triclinic Na6Li2HfO6 [#1] | SevenNet-0 (machine-learned potential) | volume 12.5 Å³ per atom
rhombohedral strontium disilicide (SrSi2) [#166] | PBE | density of states within about 0.2 eV of the Fermi level 0.211 states/eV per atom | mean Fermi velocity 4.513 10⁵ m/s
ordered PdTe0.5Se0.5S, freestanding sheet | PBE (remark: doubtful) | ionization energy 5.23 eV
In2GaTe2Se [P3m1] | LDA | density of states within about 0.4 eV of the Fermi level 0.399 states/eV per atom
β-iron monoboride (001) surface [#62], film 8.0 angstroms in thickness | PBE | density of states within about 0.2 eV of the Fermi level 0.641 states/eV per atom | spin polarisation near the Fermi level -32.21 % | largest spin moment on one atom 2.076 μB
orthorhombic Ti2HfCN2 (010) surface [#44], film 8.7 angstroms in thickness | PBE (remark: doubtful: it includes the strain energy of another functional's geometry) | surface energy 1.33 J/m²
rhombohedral La4ZrSi2O12 [#148] | r2SCAN | density 6.615 g/cm³ | mean distance to the nearest neighbour 1.962 Å | lattice constant a 5.420 Å | lattice constant c 26.50 Å | mean distance from Zr to its 6 nearest neighbours 2.063 Å | mean distance from Si to its 6 nearest neighbours 1.813 Å
CuAu-type NaBi (110) surface, film 14.4 angstroms in thickness | PBEsol | surface energy 0.35 J/m²
In2PAs [R3m], (11-20) surface, 8.6 Å film | r2SCAN+D3(BJ) | electron affinity 4.02 eV
hexagonal YLuO3 (11-20) surface [#194], film 3.6 angstroms in thickness | PBEsol | calculated smallest direct gap 3.121 eV
rhombohedral Ti3HfCN3 [#160], neutral Ti-on-Hf antisite defect, 32 atoms/cell | PW91 | density of states within about 0.4 eV of the Fermi level 0.376 states/eV per atom
Ba2CuO3, (001) slab, thickness: approx. 13 Å, indexing: ordered cell, substitution: Pb for outermost Ba | LDA (remark: doubtful) | density of states within about 0.2 eV of the Fermi level 0.107 states/eV per atom
cubic ordered Mg0.5Cd0.5In2O4 [#216] | MS2 (remark: doubtful: it includes the strain energy of another functional's geometry) | formation energy -1.71 eV per atom
cubic Si7C [#215], neutral C vacancy, 32 atoms/cell | GFN1-xTB (tight binding) | density of states within about 0.4 eV of the Fermi level 0.434 states/eV per atom
trigonal Pd2In3 [#164], substitutional Sn on the In site (11-fold site), sublattice concentration 1/18 | PBE | substitution energy 0.08 eV
Fe2CoNi [Pmma] | MEAM (force field) (remark: doubtful: it relaxed to a cell whose proportions differ from the given one's by over 8%; without LO-TO splitting) | highest zone-center phonon 341 cm⁻¹
magnesia (MgO), (001) face, film 8.5 angstroms in thickness | HSE06@PBE | calculated smallest direct gap 5.047 eV; vs lab value: bulk MgO (Fm-3m): band gap 7.77 eV (reflectance)
tetragonal MoGeSi (110) surface [#107], film 9.3 angstroms in thickness | PBE | density of states within about 0.2 eV of the Fermi level 0.580 states/eV per atom
γ-InSe [R3m], neutral In vacancy (site 2 of 2), under -0.5% of biaxial strain in the (0001) plane, 28-atom cell | PBE+D3(BJ) | mean outward shift of the defect site's first shell of neighbours -0.776 Å | largest shift of a host atom 1.348 Å
Sn4GeSeTe4 [Cm], neutral Sn vacancy (site 3 of 4), 30-atom cell | PBEsol | calculated gap between filled and empty levels 0.000 eV
orthorhombic CrZrO3 [#62], substitutional N on the O site (2-fold site), with 8.33% nitrogen | LAK (remark: not the ground state) | net spin moment of the cell 15 μB | largest spin moment on one atom 3.634 μB
alpha-tin monoselenide [#62], freestanding sheet, 2L | LDA | electron affinity 3.80 eV; vs lab value: SnSe (orthorhombic (GeS-type, Pnma)): electron affinity 4.03 eV ((100) face, photoemission plus optical absorption)
tetragonal silver indium diselenide (AgInSe2) [#129], (100) face, film 7.9 angstroms in thickness | WC | ionization energy 4.62 eV
tetragonal CaNiZnP2 (100) surface [#119], film 5.8 angstroms in thickness | PBE (remark: doubtful: it includes the strain energy of another functional's geometry) | surface energy 0.75 J/m²
orthorhombic palladium diselenide (PdSe2) [#61], neutral Pd-on-Se antisite defect, 24-site supercell, μ_Se at the Se-rich limit | r2SCAN+rVV10 | formation energy 1.75 eV
trigonal NiTeSe (11-20) surface [#156], film 5.6 angstroms in thickness | revPBE | work function 4.60 eV
rhombohedral Al2CS [#160] | PBE | volume 15.7 Å³ per atom
KLaAl8 [C2/m] | PBE | density of states within about 0.4 eV of the Fermi level 0.339 states/eV per atom
trigonal ordered W0.5Mo0.5S2 [#164], substitutional Nb on the W site, sublattice concentration 1/6 | rVV10 | lattice constant a 3.231 Å | lattice constant c 24.76 Å | mean distance from the doped site to its 6 nearest neighbours 2.476 Å | change in volume per atom 0.443 %
layered LCO (11-20) surface, film 7.1 angstroms in thickness | CHGNet 0.3.0+D3(BJ) (machine-learned potential) | surface energy 1.28 J/m²
tetragonal ordered Cd0.25Hg0.75Se [#111], with -0.5% equibiaxial strain applied parallel to (001) | PBEsol | lattice constant a 6.102 Å | lattice constant c 6.178 Å
tetragonal ordered Ge0.5Si2.5N4 [#82], substitutional Sb on the Si site (site 2 of 2), sublattice concentration 1/10 | LDA (remark: doubtful) | net spin moment of the cell 0.407 μB | largest spin moment on one atom 0.086 μB